When orthorhombic Ni2WCrBa2As4 (space group C222) (2 + 2 superlattice) is calculated with GGA-PBEsol, the magnetic moment is 0.24 μB/atom.
When tetragonal intermetallic HfTiCu3 (space group P4mm) (1 + 1 superlattice) is calculated with LDA, the magnetic moment is 0.02 μB/atom.
When cubic intermetallic FeCoPt6 (space group Fm-3m) (1 + 1 superlattice) is calculated with HSE, the magnetic moment is 1.04 μB/atom.
When tetragonal intermetallic MgZrCo2Ni2 (space group P-4m2) (2 + 2 superlattice) is calculated with GGA-PBEsol, the magnetic moment is 0.24 μB/atom.
When orthorhombic intermetallic HfFeZn2Ag2 (space group Imm2) (1 + 1 superlattice) is calculated with r²SCAN, the magnetic moment is 0.32 μB/atom.
When rhombohedral intermetallic Ti2Co3Ir3 (space group R-3m) (2 + 2 superlattice) is calculated with GGA-PBEsol, the magnetic moment is 0.21 μB/atom.
When trigonal GaMn2Zr2GeC2 (space group P3m1) (2 + 2 superlattice) is calculated with MS1, the magnetic moment is 0.35 μB/atom.
We ran SOGGA on tetragonal intermetallic Zr4CoRh (space group P4/nmm) (2 + 2 superlattice) and found that its magnetic moment is 0.10 μB/atom.
When orthorhombic intermetallic BaMg2Co (space group Cmcm) is calculated with HSE, the magnetic moment is 0.38 μB/atom.
When tetragonal UAsS (space group P4/nmm) is calculated with r²SCAN, the magnetic moment is 0.90 μB/atom. As measured, UAsS (P4/nmm) has a saturation moment per atom of 0.39 μB (4.2 K, spontaneous moment from easy-axis magnetisation).
When orthorhombic intermetallic Mn2CoNi (space group Cmmm) is calculated with GGA-PBEsol, the magnetic moment is 0.62 μB/atom.
When trigonal gadolinium indium oxide GdInO3 (space group P-3m1) (2 + 2 superlattice) is calculated with DSH, the magnetic moment is 1.40 μB/atom.
We ran GGA-PBEsol on L12 FePt3 (space group Pm-3m) (remark: not the ground state) and found that its magnetic moment is 1.07 μB/atom. When FePt3 (disordered, Fm-3m) is measured, the saturation moment per atom is 1 μB (disordered by plastic deformation, 24.9 at.% Fe).
When U2BiSbTe2 (space group P21/m) (2 + 2 superlattice) is calculated with AM05, the magnetic moment is 0.84 μB/atom.
We ran r²SCAN on K2TiCl5 (space group P4/mmm) and found that its magnetic moment is 0.12 μB/atom.
When orthorhombic intermetallic TiAg (space group Pmma) is calculated with MS2, the magnetic moment is 0.64 μB/atom.
When FeCoRuGe (space group R-3m) (2 + 2 superlattice) is calculated with BLYP, the magnetic moment is 1.16 μB/atom. When FeCoRuGe (F-43m) is measured, the saturation moment per atom is 1.25 μB (5 K, isothermal magnetisation).
When trigonal gadolinium lutetium oxide GdLuO3 (space group P-3m1) (2 + 2 superlattice) is calculated with HSE, the magnetic moment is 1.40 μB/atom.
We ran rev-vdW-DF2 on TiVMo2Se4Te4 (space group P3m1) (1 + 1 superlattice) and found that its magnetic moment is 0.06 μB/atom.
When cubic ordered Zr0.5Ti0.5Mn2 (space group F-43m) is calculated with mBEEF (remark: doubtful), the magnetic moment is 0.61 μB/atom.
We ran LDA on tetragonal ordered Ta0.5Nb0.5RuCoAl (space group P-4m2) (1 + 1 superlattice) and found that its magnetic moment is 0.11 μB/atom.
We ran r²SCAN on tetragonal intermetallic Co4CuAg (space group P4/nmm) (2 + 2 superlattice) and found that its magnetic moment is 1.17 μB/atom.
We ran SOGGA on orthorhombic AgCdZn4NiFe (space group Pmm2) (2 + 2 superlattice) (remark: doubtful) and found that its magnetic moment is 0.30 μB/atom.
When Cs2NiRhS4 (space group P2/m) (1 + 1 superlattice) is calculated with GGA-PBEsol, the magnetic moment is 0.12 μB/atom.
When orthorhombic intermetallic TaTiCo2 (space group Pmmm) (3 + 3 superlattice) is calculated with GGA-PBEsol (remark: doubtful), the magnetic moment is 0.23 μB/atom.
We ran r²SCAN on orthorhombic intermetallic MnNbCo4 (space group Pmma) (2 + 2 superlattice) and found that its magnetic moment is 1.72 μB/atom.
When monoclinic Ga2Al2WCrTi4 (space group P2/m) (2 + 2 superlattice) is calculated with r²SCAN, the magnetic moment is 0.29 μB/atom.
We ran optPBE-vdW on tetragonal scandium titanium gallium germanide Sc2Ti2GaGe (space group P4mm) (1 + 1 superlattice) and found that its magnetic moment is 0.11 μB/atom.
When tetragonal intermetallic Fe4Pt6CoNi (space group P4/mmm) (1 + 1 superlattice) is calculated with r²SCAN+rVV10, the magnetic moment is 1.49 μB/atom.
When Ni3Au (space group C2/m) is calculated with TM, the magnetic moment is 0.45 μB/atom. Measurements on Ni0.75Au0.25 (alloy, Fm-3m) find a saturation moment per atom of 0.32 μB (quenched solid solution, from saturation magnetisation extrapolated to 0 K).
When rhombohedral intermetallic Ta2Cr3Co (space group R-3m) is calculated with SOGGA (remark: doubtful), the magnetic moment is 0.16 μB/atom.
When orthorhombic intermetallic LaYMnRh2 (space group Pmmn) (2 + 2 superlattice) is calculated with r²SCAN, the magnetic moment is 0.86 μB/atom.